Computed values

hybrid DFT (HSE06) run on SnBaO3 (space group No. 148), at p = 15 GPa finished: computed band gap = 4.88 eV [expt.: SnBaO3 (perovskite, Pm-3m) at ambient pressure: band gap = 3.1 eV]
HSE06@PBE run on Cd5SeTe4 (space group I-4) finished: computed band gap = 1.38 eV [expt.: Cd5SeTe4 (alloy, F-43m): band gap = 1.43 eV (photoluminescence)]
DFT (r2SCAN) run on C14 TaCo2 (space group P63/mmc), +4.5% uniaxial strain along [11-20], other dimensions held finished: computed band gap = 0.00 eV
hybrid DFT (HSE06) run on CuS2O7 (space group No. 2), at p = 3 GPa finished: computed band gap = 4.10 eV